Cs2TaF4 (Fmmm) by r2SCAN+D3(BJ) -> volume 20 Å³ per atom
Mg5S3SeTe (R3m) by MACE-MPA-0 (machine-learned potential) -> volume 26 Å³ per atom
Hf4IrAu (P4/mmm) by DFT-LDA -> volume 19 Å³ per atom
LaAuOS (Cmme) by GGA-PBEsol -> volume 19 Å³ per atom
In5NP4 (I-4) by r2SCAN meta-GGA -> volume 23 Å³ per atom
CaZn2Si2 (I4/mmm) by r2SCAN meta-GGA -> volume 18 Å³ per atom
Ta8SiGe3 (P422) by MACE-MPA-0 (machine-learned potential) -> volume 17 Å³ per atom
Sc3Y2Al2N7 (R-3m) by HSE06 hybrid DFT -> volume 11 Å³ per atom
Hf2ScCu3Al6 (C2/m) by r2SCAN meta-GGA -> volume 16 Å³ per atom
BeCdZn2O4 (R3m) by SevenNet-0 (machine-learned potential) -> volume 12 Å³ per atom
NaAgGa2O4 (R-3m), 1/1 superlattice by GGA-PBEsol -> volume 12 Å³ per atom
Pb2Sn2Se2TeS (Cm), -0.8% axial strain in the [010] direction by GGA-PBEsol -> volume 28 Å³ per atom
Pb7SnTe8 (P4/mmm) by r2SCAN meta-GGA -> volume 35 Å³ per atom
CdZn3Te2S2 (Amm2) by r2SCAN meta-GGA -> volume 25 Å³ per atom
RbAu3Si (R3m), (11-20) biaxial strain, ε = +1.5% by HSE06 hybrid DFT -> volume 24 Å³ per atom
InGaSe2 (P3m1) by rVV10 -> volume 28 Å³ per atom
Ir2SbAsSe2 (P21), -1.5% axial strain in the [001] direction by PET-OMAD-S (machine-learned potential) -> volume 18 Å³ per atom
ZrW (Fd-3m) by r2SCAN meta-GGA -> volume 18 Å³ per atom
Sr3CuAg2As3 (R32) by GGA-PBEsol -> volume 24 Å³ per atom
Cd2SeTe (R3m) by GGA-PBEsol -> volume 31 Å³ per atom
InGaN2 (R3m), at 4 GPa by GFN1-xTB (tight binding) -> volume 14 Å³ per atom
AgZn2AlO4 (I-42m) by PET-OMat-S (machine-learned potential) -> volume 13 Å³ per atom
Zn4OTe3 (P-43m), (001) biaxial strain, ε = +1.5% by r2SCAN meta-GGA -> volume 24 Å³ per atom
Ba2CuAgC (P4/mmm) by MACE-MPA-0 (machine-learned potential) -> volume 27 Å³ per atom
Nb2PdSi2 (Immm), -1.5% uniaxial strain along [100] by HSE12s -> volume 15 Å³ per atom
Sc4InGaN2 (P-6m2) by r2SCAN meta-GGA -> volume 16 Å³ per atom
LiYPdPb (F-43m) by GGA-PBEsol -> volume 19 Å³ per atom
ZnS (P3m1), -2% biaxial strain in the (11-20) plane by r2SCAN+rVV10 -> volume 19 Å³ per atom [experimental value: unstrained ZnS (4-layer polytype, P63mc): volume = 19.81 Å³/atom (diffraction)]
Pd2Tl3 (P-3m1) by r2SCAN meta-GGA -> volume 22 Å³ per atom
rock-salt NbC (Fm-3m) by rSCAN -> volume 11 Å³ per atom [experimental value: volume = 11.16 Å³/atom (diffraction)]
PdSn2 (Fm-3m), -3% axial strain in the [001] direction by PET-OMAD-S (machine-learned potential) -> volume 22 Å³ per atom [experimental value: unstrained PdSn2 (I41/acd): volume = 21.37 Å³/atom (diffraction)]
Lu2Zr2S7 (Fd-3m) by GGA-PBEsol -> volume 22 Å³ per atom